Computed values

Q: What does vdW-DF-cx give for HfAuZn$_2$ in Fm$\bar{3}$m?
A: The electronic DOS in a window of about ±0.2 eV centered on the Fermi energy is 0.543 states/eV per atom and the average Fermi velocity is 4.419 10⁵ m/s.

Task: estimate the DFT-r2SCAN result for TiMoSi in P4/nmm.
Answer: density 6.168 g/cc, ⟨d$_{NN}$⟩ 2.565 angstrom, unit-cell parameter a 3.644 angstrom, c 6.972 angstrom and mean bond length between the Mo site and its 8 nearest neighbours 2.613 angstrom

Task: estimate the DFT-HSE06 result for antiperovskite Ca3SnO in Pm-3m.
Answer: calculated energy band gap 0.4 eV

Q: What does DFT-PBEsol give for SrLaO$_4$ in Cm (+2.25% (100) biaxial strain) (remark: without LO-TO splitting)?
A: The highest Γ-point phonon frequency is 1021 1/cm.

Q: What does r2SCAN+D3(BJ) give for diarsenic triselenide in P$\bar{3}$m1 (+0.8% (0001) biaxial strain)?
A: The strain-induced change in total energy is 1.197 meV per atom and the mean in-plane normal stress in the tension-positive convention is 1.019 GPa.

Q: What does PBEsol0 give for SrLa$_2$HfO$_6$ in R$\bar{3}$?
A: The calculated energy band gap is 6.1 eV.

Task: estimate the DFT-PBEsol result for chalcopyrite CGSe (uniaxial [100] strain of +1.6%) (remark: without LO-TO splitting).
Answer: highest Γ-point phonon frequency 241 1/cm
As measured, unstrained CuGaSe2 (chalcopyrite, I-42d) has a highest zone-centre phonon of 273 cm⁻¹ (single crystal, E mode, Raman).

Q: What does DFT-r2SCAN give for calcium difluoride in Pnma (remark: without LO-TO splitting)?
A: The highest Γ-point phonon frequency is 426 1/cm.
Experiment gives CaF2 (fluorite, Fm-3m) a highest zone-centre phonon of 323 cm⁻¹ (single crystal, 300 K, Raman spectroscopy).